Computed values

| Formula | Symmetry | Case | expt. | Theory | Remark | Result |
|---|---|---|---|---|---|---|
| CrFe4Pt | F-43m, no. 216 | - | - | r²SCAN | - | computed VBM–CBM gap 0.00 eV |
| In2S2Se | R-3m, no. 166 | - | - | ωB97X | - | computed direct gap Eg,dir 5.684 eV |
| Pt2Cu3 | R-3m, no. 166 | +2.4% equibiaxial strain in (0001) | - | r2SCAN+D3(BJ) | - | atomic volume 13.4 Å3/atom |
| LiIn2SbTe2 | I-4m2, no. 119 | - | - | PBEsol | - | formation energy from the elements -0.40 eV/atom |
| Sm3YO4Br4 | I4mm, no. 107 | - | - | PBEsol | - | formation energy from the elements -2.81 eV/atom |
| AgAl2S3I | Cm, no. 8 | using the AgGa2S3I cell parameters | - | MACE-MPA-0+D3(BJ) (machine-learned potential) | without LO-TO splitting | top zone-centre optical mode 448 cm⁻¹ |
| ScBiS2 | P1, no. 1 | - | - | MGGAC | - | directional harmonic mean hole mass ⟨1/mh*⟩⁻¹ 0.235 m_e |
| As2Te2Se | P21/m, no. 11 | - | - | PBEsol | - | lowest ω_opt(Γ) (< 0 if imaginary) 27.04 cm⁻¹ |
| In2Al2PSb2As | C2, no. 5 | - | - | HSE06 | - | formation energy from the elements -0.35 eV/atom |
| Cd5S4Te | I-4, no. 82 | - | - | BLYP+D3(BJ) | doubtful: it includes the strain energy of another functional's geometry | formation energy from the elements -0.75 eV/atom |
| La4Se3O4 | Amm2, no. 38 | - | band gap = 1.9 eV (powder, diffuse reflectance) | HISS | - | computed VBM–CBM gap 2.35 eV |
| Ta2Nb7 | C2/m, no. 12 | +2% equibiaxial strain in (100) | - | PET-MAD-S 1.6 (machine-learned potential) | without LO-TO splitting | top zone-centre optical mode 173 cm⁻¹ |
| MgIn3Ga2O8 | Imm2 | - | - | MACE-MPA-0 (machine-learned potential) | - | formation energy from the elements -1.90 eV/atom |
| InAl2P3 | P3m1 | -0.5% biaxial strain in the (0001) plane | - | HSE06 | - | computed VBM–CBM gap 1.91 eV |
| Ba5CaSr2Ta4O18 | P-6, no. 174 | - | - | r²SCAN | - | electron effective mass 1.31 m_e |
| BaMg2S3 | Immm | - | - | SevenNet-l3i5 (machine-learned potential) | - | formation energy from the elements -1.63 eV/atom |
| Ta4WCr | P4/mmm, no. 123 | - | - | SevenNet-l3i5 (machine-learned potential) | - | lowest ω_opt(Γ) (< 0 if imaginary) 53.32 cm⁻¹ |
| ZrSn3O8 | Pmmm | - | - | WC | - | computed VBM–CBM gap 1.28 eV |
| BaZrN2 | I-42d, no. 122 | - | - | OFR2 | - | formation energy from the elements -1.46 eV/atom |
| Mg2ScSn | P4/mmm, no. 123 | - | - | PBEsol | - | direction-averaged ρλ 16.61 10⁻¹⁶ Ω m²; basal-plane ρλ 15.94 10⁻¹⁶ Ω m²; (ρλ)_c 18.14 10⁻¹⁶ Ω m²; Poisson's ratio (Voigt–Reuss–Hill average) 0.202; polycrystalline longitudinal elastic wave velocity vl 5.380 km s⁻¹; transverse elastic wave velocity in the polycrystal 3.287 km s⁻¹ |
| Hg3ZnSTe3 | R3m, no. 160 | +2.4% equibiaxial strain in (11-20) | - | HSE06 | - | computed VBM–CBM gap 0.38 eV |
| Sc2AlGaN4 | C2/m, no. 12 | - | - | PET-OMat-S (machine-learned potential) | - | lowest ω_opt(Γ) (< 0 if imaginary) 134.5 cm⁻¹ |
| Ge3SnSeTe3 | P4/mmm, no. 123 | - | - | OFR2 | - | atomic volume 26.3 Å3/atom |
| PtNi4 | I4/m, no. 87 | - | - | PBEsol+DMFT | - | maximum dynamically screened moment of a d shell in the paramagnetic state 0.328 μB; maximum instantaneous local moment of a d shell 1.052 μB; quasiparticle mass renormalisation 2.060 |